First-principles data

- orthorhombic Ba₂CuO₃ [No. 71], -2.4% biaxial strain in the (001) plane: DFT-r2SCAN (remark: doubtful) strain energy per atom 10.98 meV atom⁻¹
- tetragonal TaZnAl₂ [No. 139]: SevenNet-l3i5 (machine-learned potential) average volume per atom 16 Å³ per atom
- orthorhombic CsGaTe₂ [No. 40], +0.75% shear strain between [100] and [001]: DFT (LDA) calculated VBM–CBM gap 1.4 eV
- orthorhombic ScZr₇ [No. 71]: DFT-r2SCAN average volume per atom 24 Å³ per atom
- tetragonal SrMnBi₂ [No. 119], at 3 GPa: N12 average volume per atom 26 Å³ per atom [measured: SrMnBi2 (I4/mmm) at ambient pressure: volume 30.32 Å³/atom (diffraction)]
- orthorhombic FePd₂Se₂ [No. 72]: DFT-r2SCAN total magnetic moment per atom 0.5 Bohr magnetons per atom
- orthorhombic BaEr₂NiO₅ [No. 71]: HSEsol total magnetic moment per atom 0.9 Bohr magnetons per atom
- orthorhombic RuCo₂NiPtAl₅ [No. 38]: MACE-MPA-0 (machine-learned potential) heat of formation -0.7 eV per atom
- monoclinic NiAgCu₂ [No. 10], +2% biaxial strain in the (100) plane: SCAN average volume per atom 13 Å³ per atom
- rhombohedral GaAl₂B₂Sb₅ [No. 160]: PET-MAD-S 1.6 (machine-learned potential) average volume per atom 25 Å³ per atom
- 1T-HfSe₂ [No. 164]: GW (G0W0 from HSE06) calculated VBM–CBM gap 1.4 eV [measured: band gap 1.0 eV (295 K, scanning tunnelling spectroscopy)]
- orthorhombic Hf₄TeS [No. 38]: r2SCAN+SOC (remark: doubtful: it includes the strain energy of another functional's geometry) total energy minus that of the P-6m2 configuration in which 0% of pairs are unlike 38.02 meV atom⁻¹
- Sc2Ti2O7 [Fd-3m]: DFT-r2SCAN heat of formation -3.5 eV per atom
- trigonal Y₂Se₃ [No. 164]: QSGW calculated VBM–CBM gap 2.2 eV
- SiGe [Pmma]: MS2 average volume per atom 21 Å³ per atom
- trigonal Pt₅SSe₈Te [No. 156], +1% biaxial strain in the (0001) plane: r2SCAN-L DOS within ~0.4 eV of EF 0.293 states/eV per atom
- Ga2Al4N3P3 [P3m1]: DFT-r2SCAN calculated VBM–CBM gap 0.0 eV
- hexagonal Zr₃Ir₂RhIn₃ [No. 189]: PET-MAD-S 1.6 (machine-learned potential) heat of formation -0.8 eV per atom
- tetragonal RuCo₂NiAl₄ [No. 123]: DFT-r2SCAN (remark: doubtful) lowest q = 0 optical phonon frequency ν_opt (minus sign if imaginary) 173.0 cm-1
- trigonal Ge₄Si₇C [No. 156], +0.75% biaxial strain in the (0001) plane: DFT-r2SCAN strain energy per atom 1.442 meV atom⁻¹, average of the two in-plane principal stresses (tension taken as positive) 1.575 GPa
- triclinic Co₂Ni₃Pt₅Cu₆ [No. 1], P1 order with 47% unlike pairs: DFT-r2SCAN heat of formation 0.0 eV per atom
- tetragonal Sc₂TeSe [No. 123]: DFT-r2SCAN bulk elastic modulus 75 GPa
- monoclinic Mo₄S₆TeSe [No. 6]: DFT (LDA) (remark: doubtful: it includes the strain energy of another functional's geometry) heat of formation -0.9 eV per atom
- rhombohedral Fe₅Co₂Ni [No. 160]: DFT-PBEsol (remark: without LO-TO splitting) highest phonon wavenumber at q = 0 (without LO–TO splitting) 289 cm-1
- LuSe2 [Pmmn], +3% uniaxial strain along [100]: DFT-HSE06 (remark: doubtful: the cells may differ in a second way, such as a distortion that only some of them made, so their differences needn't come from the stated change) calculated VBM–CBM gap 0.5 eV
- cubic Cs₃SO₄Cl [No. 215]: DFT-PBEsol heat of formation -1.9 eV per atom
- hexagonal Sc₃CoGa₃Ge₂ [No. 189], -1.5% uniaxial strain along [1-100]: HSE12s average volume per atom 17 Å³ per atom
- triclinic Ti₂Nb₄Ni₉ [No. 2]: MACE-MPA-0 (machine-learned potential) (remark: without LO-TO splitting) highest phonon wavenumber at q = 0 (without LO–TO splitting) 235 cm-1
- monoclinic Cu₄Ge₂TeSSe₄ [No. 8], -1% biaxial strain in the (010) plane: DFT-HSE06 longest Te–neighbour distance in the first coordination sphere 2.630 Å, out-of-plane strain normal to (010) 0.727 %
- orthorhombic ScTe₂ [No. 71], +1% uniaxial strain along [010]: DFT-PBEsol DOS within ~0.2 eV of EF 0.364 states/eV per atom, axial stress under uniaxial loading (tensile positive) 1.291 GPa
- trigonal Sn₂VMo₂S₁₀ [No. 164]: DFT-HSE06 (remark: doubtful: it includes the strain energy of another functional's geometry) heat of formation -0.5 eV per atom
- cubic NbPt₃ [No. 221], -0.75% uniaxial strain along [001]: DFT-HSE06 calculated VBM–CBM gap 0.0 eV